Computed values

| Formula | Space group | Case | Theory | Remark | Result | observed |
|---|---|---|---|---|---|---|
| TiNb2Mn3 | P4/mmm, no. 123 | - | r2SCAN+rVV10 | doubtful: it includes the strain energy of another functional's geometry | formation energy from the elements -0.08 eV per atom | - |
| NiRhAl2 | R3m, no. 160 | - | PET-OMat-S (machine-learned potential) | - | volume per atom 13.8 Å^3/atom | - |
| Ba2PtAl2 | R-3m | - | MACE-MPA-0 (machine-learned potential) | without LO-TO splitting | ω_max(Γ) 302 1/cm | - |
| SnSi6C | P-42m | - | SCAN+rVV10 | - | volume per atom 18.5 Å^3/atom | - |
| carborundum | Cm, no. 8 | - | DFT-PBEsol | - | volume per atom 10.4 Å^3/atom | SiC (R3m): volume 10.33 Å³/atom (diffraction) |
| bismuth(III) arsenate | I41/a, no. 88 | - | PET-OMAD-S (machine-learned potential) | - | incompressibility 132 GPa | - |
| alpha-Bi2SeO5 | Aem2 | -0.8% uniaxial strain along [001] | r2SCAN+D3(BJ) | without LO-TO splitting | ω_max(Γ) 820 1/cm | - |
| HfTaO4 | I41md | - | OFR2 | - | N(E) within ~0.4 eV of EF 0.478 states/eV per atom | - |
| InGaSbAs | P4/nmm, no. 129 | - | GAM | - | formation energy from the elements 0.19 eV per atom | - |
| Y2CuGa | Fm-3m, no. 225 | - | SCAN | - | volume per atom 21.8 Å^3/atom | - |
| RbKTl2Cu4Te4 | C2/m, no. 12 | - | DFT-PBEsol | - | calculated density 6.490 g/cc; average distance from each atom to its closest neighbor 2.845 Å; length of lattice vector a 21.34 Å; b 4.385 Å; unit cell dimension c 7.586 Å; β (conventional cell) 110.7 degrees | - |
| Hf8In | I4/mmm, no. 139 | - | DFT-HSE06 | - | calculated E_gap 0.00 eV | - |
| SrGe2Te3 | P-3m1, no. 164 | - | DFT (LDA) | - | volume per atom 28.4 Å^3/atom | - |
| BaIrNiAu | R3m, no. 160 | - | DFT-HSE06 | - | N(E) within ~0.2 eV of EF 0.289 states/eV per atom; Fermi velocity averaged over the Fermi surface 5.712 10⁵ m/s | - |
| Mg2NiO3 | Immm, no. 71 | - | r2SCAN+rVV10 | - | magnetic moment 0.00 μB per atom | - |
| ZnHfO3 | R3c, no. 161 | - | r2SCAN+D3(BJ)-ATM | - | formation energy from the elements -2.89 eV per atom | - |
| Ga4In2PSb5 | P3m1, no. 156 | (11-20) biaxial strain, ε = -1.2% | MACE-MPA-0 (machine-learned potential) | - | min. optical phonon freq. at Γ (imag. as negative) 24.84 1/cm | - |
| europium dicarbide | I4/mmm, no. 139 | (001) biaxial strain, ε = +2% | DFT-PBEsol | - | length of lattice vector a 3.885 Å; unit cell dimension c 6.416 Å; calculated density 6.034 g/cc; average distance from each atom to its closest neighbor 1.708 Å; smallest first-neighbour distance of europium 2.570 Å; d_max from Eu to its first coordination shell 2.821 Å | - |
| Ca2In3GaTe8 | Pm, no. 6 | - | HLE17 | - | calculated minimum direct energy gap 1.348 eV | - |
| Si3Sn | Pm-3m, no. 221 | - | rev-vdW-DF2 | - | formation energy from the elements 0.62 eV per atom | - |
| Cd3Te2Se | Cm, no. 8 | - | DFT-HSE06 | - | calculated density 5.606 g/cc; average distance from each atom to its closest neighbor 2.742 Å; length of lattice vector a 22.43 Å; b 4.543 Å; unit cell dimension c 7.859 Å; β (conventional cell) 96.65 degrees | - |
| FePt2Ni | C2/m, no. 12 | - | DFT-HSE06 | - | volume per atom 13.9 Å^3/atom | - |
| WNi3 | Pm-3n, no. 223 | - | MS2 | - | N(E) within ~0.2 eV of EF 0.294 states/eV per atom | - |
| Zn2SiO4 | I-42m | - | DFT-HSE06 | - | formation energy from the elements -2.18 eV per atom | Zn2SiO4 (R-3): formation enthalpy -1636.7 kJ/mol, or -2.4233 eV/atom (298 K) |
| D022 vanadium trialuminide | I4/mmm, no. 139 | - | DFT-PBEsol | - | calculated E_gap 0.00 eV | - |
| AuCu4Ag | F-43m, no. 216 | - | PET-OMat-S (machine-learned potential) | - | min. optical phonon freq. at Γ (imag. as negative) 51.56 1/cm | - |
| PtNi3O6 | R3, no. 146 | - | DFT-HSE06 | - | formation energy from the elements -0.96 eV per atom | - |
| ZrRuAl2 | F-43m, no. 216 | - | DFT (LDA) | doubtful | CBM effective mass 0.28 m0 | - |
| LiAlSnS4 | I-4, no. 82 | - | SevenNet-l3i5 (machine-learned potential) | without LO-TO splitting | ω_max(Γ) 426 1/cm | - |
| Ru2GeAl | P4/mmm, no. 123 | at the lattice parameters of Ru2GeSn | DFT-r2SCAN | - | N(E) within ~0.2 eV of EF 0.568 states/eV per atom; Fermi velocity averaged over the Fermi surface 4.366 10⁵ m/s; directionally averaged bare plasma frequency 6.166 eV; Drude ħω_p (ab-plane component) 6.313 eV; bare c-axis plasma frequency ωp,c 5.861 eV; ⟨ρλ⟩ (orientational average) 9.480 10⁻¹⁶ Ω m² | - |
| ZrSiC2 | P63mc | - | DFT-HSE06 | - | calculated minimum direct energy gap 1.354 eV | - |
| NbCdGa2 | P4/mmm | - | DFT-PBEsol | without LO-TO splitting | ω_max(Γ) 216 1/cm | - |